Formula	Space group	System	Functional	Result	experiment
rhombohedral Al$_{3}$VO$_{6}$	R3, rhombohedral	-	DFT-PBE	lattice parameter a 4.892 Å; c 13.32 Å; density 4.111 g/cm^3; ⟨d$_{NN}$⟩ 1.890 Å; minimum first-shell coordination distance d$_{min}$ of Al 1.862 Å; distance from aluminum to the furthest atom in its first coordination sphere 2.027 Å	-
cubic Ru$_{2}$SrBaO$_{6}$	Fm$\bar{3}$m, cubic	-	DFT-PBEsol	density of states within about 0.2 eV of the Fermi energy 0.566 states/eV per atom; spin polarization ratio near the Fermi energy 8.36 %; largest local spin magnetic moment μ$_{spin}$ 1.000 Bohr magnetons	-
monoclinic IrPdGeSi	Pm, monoclinic	-	SevenNet-0 (machine-learned potential)	ΔH$_{f}$ -0.55 eV atom⁻¹	-
orthorhombic ordered PtGe$_{0.5}$Si$_{0.5}$	Pmc2$_{1}$, orthorhombic	ε$_{biax}$ = +1.5% in the (001) plane	optB88-vdW	density of states within about 0.2 eV of the Fermi energy 0.265 states/eV per atom	-
hexagonal gadolinia	P$\bar{3}$m1, trigonal	-1% strain applied along the [11$\bar{2}$0] axis	rigid-ion Morse (force field)	atomic volume 14.9 Å³ per atom	unstrained Gd2O3 (Ia-3): volume = 15.70 Å³/atom (diffraction)
W3MoSe8	Imm2	-1.5% biaxial strain in the (010) plane	DFT-PBE	directionally averaged hole effective mass (harmonic mean) 0.921 m0	-
sodium sulphate-V	-	(001) plane strained biaxially by +4.5%, remaining dimensions unchanged	DFT-PBEsol	calculated energy band gap 4.72 eV	-
wurtzite AlN	P63mc	+2.4% uniaxial strain along [11-20]	DFT-PBE	ε(0) 8.9	unstrained AlN (P63mc): static permittivity = 8.7 (ceramic, 298 K, at 1 kHz)